Formula, Space group, System, Functional, Remark, Result, measured
monoclinic MnCo₂Se₆, #12, "atomically thin sheet, 2 layers thick", rVV10, -, theoretical energy band gap 0.00 eV, -
monoclinic NaAgPbSe₂, #13, -, SevenNet-l3i5 (machine-learned potential), -, volume per atom 28.8 Å^3/atom, -
monoclinic Co₂Pt₅Ni₅, #12, "neutral nitrogen interstitial defect, relative to the pure elements, supercell of 36 atoms", r²SCAN+rVV10, doubtful: it includes the strain energy of another functional's geometry, defect formation enthalpy ΔH_f 1.33 eV, -
hexagonal TiPdAl, #194, -, EAM (force field), -, volume per atom 17.0 Å^3/atom, -
MgZrPtPd, F-43m, "(110) surface, 6.9 Å film", PET-OMAD-S (machine-learned potential), -, surface energy γ 1.36 J m-2, -
monoclinic Cd₂P₃I, #15, -, HISS, -, theoretical largest eigenvalue gap in the neighborhood of the Fermi level 2.180 eV; theoretical gap between the highest occupied and lowest unoccupied levels 2.180 eV, band gap = 1.74 eV (powder)
orthorhombic Rh₆NiAl₅(010) slab, #65, slab thickness = 18.8 Å, N12, -, electronic density of states near the Fermi level (within about 0.2 eV) 0.693 states/eV per atom; spin polarization near E_F -29.51 %; maximum local spin moment 0.481 Bohr magnetons, -
monoclinic LiOsCl₆, #12, "neutral lithium-on-osmium antisite, 32-atom supercell", r²SCAN+rVV10, -, average outward relaxation of the first-neighbor shell around the defect 0.135 angstrom; maximum displacement of a host atom from its unrelaxed position 0.730 angstrom, -
tetragonal Cs₂IrClBr₅, #107, -, r2SCAN meta-GGA, -, net magnetic moment μ 0.11 μB per atom, -
monoclinic InGa₃N₃As(010) slab, #8, slab thickness = 7.0 Å, HISS, -, E_vac − E_VBM 5.92 eV, -
SrCo4Ge6, -, "(001) film, about 8 Å thick (on the ordered crystal's own axes), with Sn for the outermost Ge", vdW-DF-C09, -, electronic density of states near the Fermi level (within about 0.2 eV) 0.509 states/eV per atom, -
rhombohedral AgCuF₆(11-20) slab, #148, slab thickness = 5.2 Å, HSE06 hybrid DFT, -, CBM depth below vacuum 8.69 eV, -
rhombohedral LaH₂I, #166, -, r²SCAN+rVV10, -, average electron effective mass 1.85 m0, -
MgYSc4, P4/mmm, "(110) surface, 9.4 Å film", DFT (PBEsol), -, work function φ 3.02 eV, -
α-GeSe, Pnma, -, HSE06 hybrid DFT, -, theoretical largest eigenvalue gap in the neighborhood of the Fermi level 1.432 eV; theoretical gap between the highest occupied and lowest unoccupied levels 1.432 eV, band gap = 1.1 eV (orthorhombic distorted rocksalt)
Ru3CuAl2, P-3m1, "(10-10) surface, 7.3 Å film", r²SCAN+D3(BJ)-ATM, doubtful: it includes the strain energy of another functional's geometry, surface energy γ 2.49 J m-2, -
Ag2Nb3Se6Te, Amm2, -, optB88-vdW, doubtful: it includes the strain energy of another functional's geometry, E_form -0.65 eV per atom, -
high-pressure clinoenstatite (magnesium metasilicate), #15, "carbon replacing oxygen (4-fold site), 8.33% C doping", r2SCAN meta-GGA, -, total magnetization of the cell 2 Bohr magnetons; maximum local spin moment 0.981 Bohr magnetons, -
tetragonal Ca₂PdNi₃As₄, #115, "gold replacing palladium, site fraction 1/4", DFT (PBEsol), -, electronic density of states near the Fermi level (within about 0.4 eV) 0.519 states/eV per atom, -
hexagonal Ca₃ZnAl₃Sn₂(10-10) slab, #189, slab thickness = 12.6 Å, DFT-LDA, -, electronic density of states near the Fermi level (within about 0.2 eV) 0.404 states/eV per atom, -
CrMnO4, Cmcm, "Fe substituting for Cr, 1 in 6", r²SCAN+rVV10, not the ground state, total magnetization of the cell 32 Bohr magnetons; maximum local spin moment 3.647 Bohr magnetons, -
orthorhombic ZrIr, #63, -, DFT (PBEsol), -, electronic density of states near the Fermi level (within about 0.2 eV) 0.382 states/eV per atom, -
hexagonal Ta₂Fe₃Ga, #194, -, HSE06 hybrid DFT, -, electronic density of states near the Fermi level (within about 0.4 eV) 0.618 states/eV per atom; spin polarization near E_F 34.03 %; maximum local spin moment 2.721 Bohr magnetons, -
Co2AuSe4, I41/amd, "neutral Co vacancy, 28-atom cell", HSE06 hybrid DFT, -, electronic density of states near the Fermi level (within about 0.4 eV) 0.350 states/eV per atom, -